Simulation summary

Within r2SCAN, AgSbSn (R$\bar{3}$m) (remark: doubtful) is found to have a N(E) within ~0.2 eV of E$_F$ of 0.261 states/eV per atom.
NiTa$_2$Cl$_{12}$ (P$\bar{1}$) (-3.6% [100] uniaxial strain) was studied in B1WC, where its calculated band gap equals 3.13 eV.
Zr$_6$B$_3$N$_2$ (C2/m) was studied in MACE-MPA-0 (machine-learned potential), where its bulk modulus equals 158 GPa.
Within HISS+SOC, Cu3Au-type ScIr$_3$ (at 2 GPa) is found to have a C$_{44}$ of 205.6 GPa, a polycrystalline Poisson's ratio ν (Hill average) of 0.281, a polycrystalline longitudinal sound velocity of 5.276 km s⁻¹, a transverse sound velocity v$_t$ of the polycrystalline aggregate of 2.914 km s⁻¹ and a Debye temperature from elastic constants of 394.7 K.
Within r2SCAN+rVV10, IrCuC$_4$ (Cmmm) is found to have an average volume per atom of 10.8 Å³/atom.
BaAu$_2$SiS$_3$Se (C2) (C2 configuration, 40% heteroatomic pairs) was studied in PBE0, where its calculated band gap equals 2.40 eV.
Within PBEsol, Mg$_3$Pd$_4$Ga$_2$ (P$\bar{3}$m1) (biaxially strained by +2.4% in the (0001) plane, cell otherwise fixed) (remark: doubtful) is found to have a N(E) within ~0.2 eV of E$_F$ of 0.376 states/eV per atom and an energy relative to the unstrained structure of 14.71 meV per atom.
TaTe$_3$Se (Ama2) was studied in optB88-vdW, where its average volume per atom equals 29.0 Å³/atom.
ZrTaV$_4$ (I2$_1$2$_1$2$_1$) was studied in PBEsol, where its N(E) within ~0.4 eV of E$_F$ equals 1.460 states/eV per atom and its ΔE vs. Pmma order equals -0.778 meV per atom.
Within r2SCAN, SO$_2$ (P4$_2$/mnm) (remark: doubtful: it includes the strain energy of another functional's geometry) is found to have a total energy with respect to the Aea2 structure of 1143 meV per atom.
Within PET-MAD-S 1.6 (machine-learned potential), Ba$_3$Ga$_2$Ge$_2$ (Immm) is found to have an average volume per atom of 31.2 Å³/atom.
Rb3Cs3Cd6AsP5 (P31m) (-1.5% uniaxial strain along [1-100]) was studied in HSE06, where its calculated band gap equals 0.81 eV.
Within r2SCAN, AuBSe2 (I-42d) is found to have a calculated smallest direct gap of 0.923 eV.
Within PBEsol, W$_3$Pt$_2$Ni (P4/mmm) (remark: without LO-TO splitting) is found to have a highest phonon wavenumber at q = 0 (without LO–TO splitting) of 221 cm^-1.
Within r2SCAN, Co$_2$FeNi$_6$ (C2/m) is found to have a N(E) within ~0.2 eV of E$_F$ of 0.848 states/eV per atom, a spin polarization near E$_F$ of -69.10 % and a highest spin magnetic moment among all atomic sites of 3.032 Bohr magnetons.
Within PBEsol, Ag$_3$In$_2$Sn$_2$ (I4mm) is found to have a N(E) within ~0.2 eV of E$_F$ of 0.315 states/eV per atom.
BiCrBr6 (C2) was studied in AM05+U+SOC, where its magnetic moment per atom equals 0.38 μB per atom.
FeCo$_4$Zn$_5$ (P4/mmm) was studied in r2SCAN, where its ρ equals 8.416 g cm⁻³, its average nearest-neighbour interatomic distance equals 2.513 Å, its length of lattice vector a equals 2.513 Å, its length of lattice vector c equals 19.32 Å and its mean distance d$_{avg}$ of the 8 nearest atoms from the Zn site equals 2.566 Å.
Experimentally, unstrained ZnP2 (P43212) has a volume of 19.82 Å³/atom (diffraction). Within BEEF-vdW, ZnP$_2$ (R3m) (biaxial ε$_∥$ = +0.5%, (11$\bar{2}$0) plane) is found to have an average volume per atom of 16.7 Å³/atom.
Ba$_2$MgSO$_6$ (Fm$\bar{3}$m) was studied in mBJ, where its electron effective mass m* equals 0.46 m₀.
Within HSE06, BaPb$_2$Hf$_3$O$_9$ (Cmmm) is found to have a calculated band gap of 4.46 eV.
Within r2SCAN, Ni$_3$CuAl$_4$ (P2/m) is found to have an average volume per atom of 12.2 Å³/atom.
Ti$_3$Mn$_2$Pd (P4/mmm) was studied in OFR2, where its calculated band gap equals 0.00 eV.
In experiments on unstrained B (β-rhombohedral, R-3m), the electron mass is 4.5 m_e. α-B (R$\bar{3}$m) (under uniaxial strain of +1.6% in the [11$\bar{2}$0] direction, other dimensions fixed) was studied in PBEsol (remark: doubtful), where its electron effective mass m* equals 0.69 m₀.
InAu$_2$Bi (Amm2) was studied in r2SCAN, where its average volume per atom equals 24.1 Å³/atom.
Ta$_{12}$RhAuSb$_2$ (Pmm2) (biaxial ε$_∥$ = +1.6%, (001) plane) was studied in LDA, where its N(E) within ~0.4 eV of E$_F$ equals 0.870 states/eV per atom.
When GaSe (hexagonal, P63/mmc) is measured, the Debye temperature is 190 K (0 K). GaSe (Fm$\bar{3}$m) was studied in PET-MAD-S 1.6 (machine-learned potential), where its polycrystalline longitudinal sound velocity equals 4.046 km s⁻¹, its transverse sound velocity v$_t$ of the polycrystalline aggregate equals 2.091 km s⁻¹ and its Debye temperature from elastic constants equals 255.2 K.
Within PBEsol+DMFT, Co$_3$Ni (R$\bar{3}$m) is found to have a maximum long-time d-shell magnetic moment in the paramagnetic phase of 0.719 Bohr magnetons, a largest unscreened (instantaneous) d-shell local moment of 1.603 Bohr magnetons and a QP mass enhancement of 2.068.
Within rMS-RPBEl, HfPt$_2$P$_2$ (P$\bar{3}$m1) is found to have a N(E) within ~0.2 eV of E$_F$ of 0.467 states/eV per atom.
Ni3In2Bi (P6/mmm) was studied in LDA (VWN), where its N(E) within ~0.2 eV of E$_F$ equals 0.721 states/eV per atom.
Within HSE06, As$_4$N$_6$O (Pnnm) (with the lattice vectors of P$_4$N$_6$O) is found to have an average nearest-neighbour interatomic distance of 1.685 Å and a mean distance d$_{avg}$ of the 4 nearest atoms from the As site of 1.706 Å.
Zr$_3$PbC (Cmcm) was studied in r2SCAN, where its average volume per atom equals 19.6 Å³/atom.